We ran LDA on a sheet of ZrCl and found that its density of states within about 0.2 eV of the Fermi level is 0.250 states/eV per atom.
We ran AM05 on MoFeGa (I4mm) (remark: doubtful) and found that its density of states within about 0.2 eV of the Fermi level is 0.725 states/eV per atom and its mean Fermi velocity is 3.023 10⁵ m/s.
When orthorhombic PtSi (Pnma) (+1.5% uniaxial strain along [100]) is calculated with GGA-PBEsol, the density of states within about 0.2 eV of the Fermi level is 0.239 states/eV per atom, the energy relative to the unstrained cell is 2.201 meV/atom and the uniaxial stress, positive in tension is 2.965 GPa.
We ran GGA-PBE on Pt₄Co₂Ge₃ (Amm2) and found that its density of states within about 0.2 eV of the Fermi level is 0.656 states/eV per atom, its spin polarisation near the Fermi level is -42.36 % and its largest spin moment on one atom is 0.798 μB.
When VTaC₂ (P4/mmm) is calculated with LDA+SOC, the density of states within about 0.2 eV of the Fermi level is 0.513 states/eV per atom and the mean Fermi velocity is 5.079 10⁵ m/s.
We ran GGA-PBEsol on Li₄Au₂SnPb (R3m) and found that its density of states within about 0.2 eV of the Fermi level is 0.246 states/eV per atom.
We ran vdW-DF-cx on K₂ReF₄Cl₂ (P4/mmm) (remark: doubtful) and found that its density of states within about 0.2 eV of the Fermi level is 0.381 states/eV per atom.
We ran SCAN on Ru₃Pt (Imm2) (+0.75% biaxial strain in the (001) plane) and found that its density of states within about 0.2 eV of the Fermi level is 1.047 states/eV per atom and its mean Fermi velocity is 4.037 10⁵ m/s.
We ran GGA-PBE on In (I4/mmm) and found that its density of states within about 0.2 eV of the Fermi level is 0.469 states/eV per atom and its mean Fermi velocity is 14.33 10⁵ m/s.
When Ni₄N (Pm3̄m) is calculated with GGA-PBE, the density of states within about 0.2 eV of the Fermi level is 1.522 states/eV per atom, the spin polarisation near the Fermi level is -44.70 % and the largest spin moment on one atom is 0.658 μB.
When Ag2Cu3NiSn2 (Pm) (+2% uniaxial strain along [001]) is calculated with r²SCAN, the density of states within about 0.2 eV of the Fermi level is 0.337 states/eV per atom.
We ran GGA-PBE on BiNbSe4 (P-6m2) and found that its density of states within about 0.2 eV of the Fermi level is 0.848 states/eV per atom.
We ran r²SCAN on ScGe₂GaSe₅ (P3m1) (remark: doubtful) and found that its density of states within about 0.2 eV of the Fermi level is 0.075 states/eV per atom.
We ran GGA-PBEsol on TlSbTe₂ (P4/mmm) and found that its density of states within about 0.2 eV of the Fermi level is 0.577 states/eV per atom and its mean Fermi velocity is 7.572 10⁵ m/s.
We ran GGA-PBEsol on Hf₃Mo₃Sn₂ (R32) (+2.4% biaxial strain in the (11-20) plane) and found that its density of states within about 0.2 eV of the Fermi level is 1.021 states/eV per atom, its energy relative to the unstrained cell is 12.62 meV/atom and its mean in-plane stress, positive in tension is 4.530 GPa.
We ran r²SCAN on ZrWGe₂ (P6̄m2) and found that its density of states within about 0.2 eV of the Fermi level is 0.859 states/eV per atom and its mean Fermi velocity is 3.913 10⁵ m/s.
We ran GGA-PBEsol on PbSiGe₂ (P4̄m2) (on the lattice of SnSiGe2) (remark: doubtful) and found that its density of states within about 0.2 eV of the Fermi level is 0.072 states/eV per atom.
When B2 RuAl (Pm-3m) is calculated with GGA-PBEsol, the density of states within about 0.2 eV of the Fermi level is 0.776 states/eV per atom, the mean Fermi velocity is 5.674 10⁵ m/s, the shear modulus (Hill average) is 114.9 GPa, the Young's modulus (Hill average) is 293.3 GPa, the elastic constant C11 is 338.5 GPa and the elastic constant C12 is 158.7 GPa. When it is measured, the shear modulus is 106 GPa (polycrystal, experimental column of Table 8) and the Young's modulus is 267 GPa.
We ran GGA-PBEsol on Ti2PtNiSi4 (Pm) (-0.5% biaxial strain in the (001) plane) and found that its density of states within about 0.2 eV of the Fermi level is 0.320 states/eV per atom.
When CsBiO₃ (Pm3̄m) is calculated with GGA-PBEsol (remark: doubtful), the density of states within about 0.2 eV of the Fermi level is 0.606 states/eV per atom.
We ran GGA-PBE on HfWN₂ (P6̄m2) and found that its density of states within about 0.2 eV of the Fermi level is 0.277 states/eV per atom and its mean Fermi velocity is 2.644 10⁵ m/s.
When ordered GaAs₀.₂₅Sb₀.₇₅ (Cmmm) (on the lattice of In4AsSb3) is calculated with r²SCAN, the density of states within about 0.2 eV of the Fermi level is 0.505 states/eV per atom.
When fluorite-type PtSn₂ (Fm3̄m) is calculated with PW91, the density of states within about 0.2 eV of the Fermi level is 0.357 states/eV per atom and the mean Fermi velocity is 9.086 10⁵ m/s.
When ordered Ba₀.₅Ca₀.₅AuSi (Pmm2) (-4.5% uniaxial strain along [001]) is calculated with GGA-PBEsol, the density of states within about 0.2 eV of the Fermi level is 0.575 states/eV per atom and the uniaxial stress, positive in tension is -3.802 GPa.
When HgTlAsCl (P3m1) (at 2 GPa) is calculated with LDA (remark: doubtful), the density of states within about 0.2 eV of the Fermi level is 0.168 states/eV per atom and the mean Fermi velocity is 9.566 10⁵ m/s.
We ran LAK on MoGeSi (I4mm) and found that its density of states within about 0.2 eV of the Fermi level is 0.070 states/eV per atom.
When WTi₂ (I4/mmm) is calculated with PW91, the density of states within about 0.2 eV of the Fermi level is 1.708 states/eV per atom and the mean Fermi velocity is 2.742 10⁵ m/s.
When MnFeNi₆ (P4/mmm) is calculated with GGA-PBEsol, the density of states within about 0.2 eV of the Fermi level is 0.766 states/eV per atom, the spin polarisation near the Fermi level is -30.00 % and the largest spin moment on one atom is 3.108 μB.
When Ir2Pd (I4/mmm) (+0.8% biaxial strain in the (001) plane) is calculated with GGA-PBEsol, the density of states within about 0.2 eV of the Fermi level is 1.258 states/eV per atom, the mean Fermi velocity is 4.164 10⁵ m/s, the energy relative to the unstrained cell is 2.441 meV/atom and the mean in-plane stress, positive in tension is 3.481 GPa.
When SmCo₂Al₃ (P6/mmm) (+1% biaxial strain in the (0001) plane) is calculated with GGA-PBEsol (remark: doubtful), the density of states within about 0.2 eV of the Fermi level is 2.143 states/eV per atom and the spin polarisation near the Fermi level is 68.11 %.
We ran GGA-PBE on TaW₆ (Fmmm) and found that its density of states within about 0.2 eV of the Fermi level is 0.393 states/eV per atom.
We ran GGA-PBEsol on PtMgO₂ (R3̄m) (remark: doubtful) and found that its density of states within about 0.2 eV of the Fermi level is 0.771 states/eV per atom and its mean Fermi velocity is 2.521 10⁵ m/s.